First-principles data

Compound, Symmetry, System, Theory, Remark, Result, experimental value
GeNiO3, "R-3, No. 148", "(0001) facet, 4.5 Å thick", vdW-DF-cx, -, largest atomic spin magnetic moment 1.546 μ_B, -
Br6Cs2U, "Fm-3m, No. 225", "(111) facet, 6.4 Å thick", MGGAC, -, largest atomic spin magnetic moment 2.058 μ_B, -
Co2Fe3Pt, "P-3m1, No. 164", "(10-10) facet, 7.0 Å thick", DFT-PBEsol, doubtful: the result may have an error that comes from the set-up or the analysis, largest atomic spin magnetic moment 2.970 μ_B, -
Mo2Se2Te4V, "P3m1, No. 156", -, SCAN0, -, largest atomic spin magnetic moment 1.403 μ_B, -
K3CrH6, Fm-3m, -, HLE16, -, largest atomic spin magnetic moment 3.489 μ_B, -
Ca14Mg4N11S, "P1, No. 1", -, MS1, -, largest atomic spin magnetic moment 0.051 μ_B, -
AlCr3Mn2S8, "R-3m, No. 166", -, DFT-r2SCAN, -, largest atomic spin magnetic moment 4.270 μ_B, -
F6NbV, "Fm-3m, No. 225", -, DFT-HSE06, not the ground state, largest atomic spin magnetic moment 2.672 μ_B, -
rhombohedral perovskite KNbO3, -, "niobium-site nickel (Ni_Nb), 25% Ni doping", DFT-r2SCAN, -, largest atomic spin magnetic moment 0.110 μ_B, -
CoO3Rb2, "Cmce, No. 64", "(110) facet, 7.8 Å thick", DFT-PBEsol, not the ground state, largest atomic spin magnetic moment 2.323 μ_B, -
orthorhombic perovskite F3FeNa, -, "(100) facet, 5.7 Å thick", DFT-r2SCAN, doubtful: the result may have an error that comes from the set-up or the analysis, largest atomic spin magnetic moment 3.444 μ_B, -
CCo2CrGa, "P4/mmm, No. 123", "neutral gallium antisite on the cobalt site (Ga_Co), 30-site supercell", DFT-HSE06, -, largest atomic spin magnetic moment 2.098 μ_B, -
S8V5, "C2/m, No. 12", -, SCAN+rVV10, -, largest atomic spin magnetic moment 1.950 μ_B, "ordered moment 1.5 μB (for V, neutron diffraction)"
rutile VO2, P42/mnm, "(101) surface, 4.8 Å film", HSE03, -, largest atomic spin magnetic moment 0.875 μ_B, -
ClH2NdO2, "P21/m, No. 11", -, DFT-HSE06, -, largest atomic spin magnetic moment 2.825 μ_B, -
HO2Tb, "P21/m, No. 11", "(010) facet, 7.3 Å thick", DFT-HSE06, -, largest atomic spin magnetic moment 5.886 μ_B, -
Cr2La3N6, "I4/mmm, No. 139", "(101) facet, 11.2 Å thick", DFT-HSE06, doubtful, largest atomic spin magnetic moment 1.759 μ_B, -
AlMn, "Pm-3m, No. 221", -, DFT-HSE06, -, largest atomic spin magnetic moment 3.732 μ_B, "AlMn (τ, P4/mmm): ordered moment 1.94 μB (for Mn)"
fergusonite NbO4Y, -, "yttrium-site rhenium (Re_Y), 1 out of 8", DFT-HSE06, doubtful: two programs disagree under PBEsol, largest atomic spin magnetic moment 1.248 μ_B, -
Ca5Se6Sr, "C2/m, No. 12", "selenium-site arsenic (As_Se) (site 1 of 2), 1 out of 18", DFT-r2SCAN, "doubtful: differences from other cells or methods may come from unequal k-meshes, smearings or other settings", largest atomic spin magnetic moment 0.556 μ_B, -
CrPO5, P4/n, "sheet, 1 layer", PBEsol+U+SOC, -, largest atomic spin magnetic moment 1.173 μ_B; maximum on-site orbital magnetic moment (absolute value) 0.027 μ_B, -
CuGd2O4, "Cmce, No. 64", -, HSE12s, -, largest atomic spin magnetic moment 6.940 μ_B, -
D019 Co3Pt, "P63/mmc, No. 194", "(0001) facet, 8.2 Å thick", r2SCAN+rVV10, -, largest atomic spin magnetic moment 2.091 μ_B, -
Cr4LaSe8, "R-3m, No. 166", -, DFT-HSE06, -, largest atomic spin magnetic moment 3.098 μ_B, -